Formula	Symmetry	System	Theory	Calculated smallest direct gap [eV]	observed
Ge3Se4O2	P1, No. 1	ε_biax = +2.4% in the (010) plane	HSE06	2.320	-
SnZrI6 (tin zirconium iodide)	R-3, No. 148	-	rSCAN	1.552	-
Li2AlO2F	P-3m1, No. 164	-	HSE06	8.785	-
ordered Ga0.5Al0.5BN2	Amm2, No. 38	ε_biax = -2.25% in the (001) plane	DD-r2SCANH	5.353	-
Ba2BiNbO6 (barium bismuth niobium oxide)	C2/m, No. 12	under uniaxial strain of +1.6% in the [001] direction, other dimensions fixed	AM05	2.087	Ba2BiNbO6 (double perovskite, R-3): smallest direct gap = 3.24 eV (film, UV-vis transmission and reflection)
ordered AlAs0.5Sb0.5	Pmm2, No. 25	fixed Ga2AsSb cell	TASK	1.473	-
AlBN2	Cm, No. 8	ε_biax = -0.5% in the (010) plane	HSE06	4.069	-
Ba2CaO3	Immm	on the lattice of Ba2SrO3	HSE06	3.604	-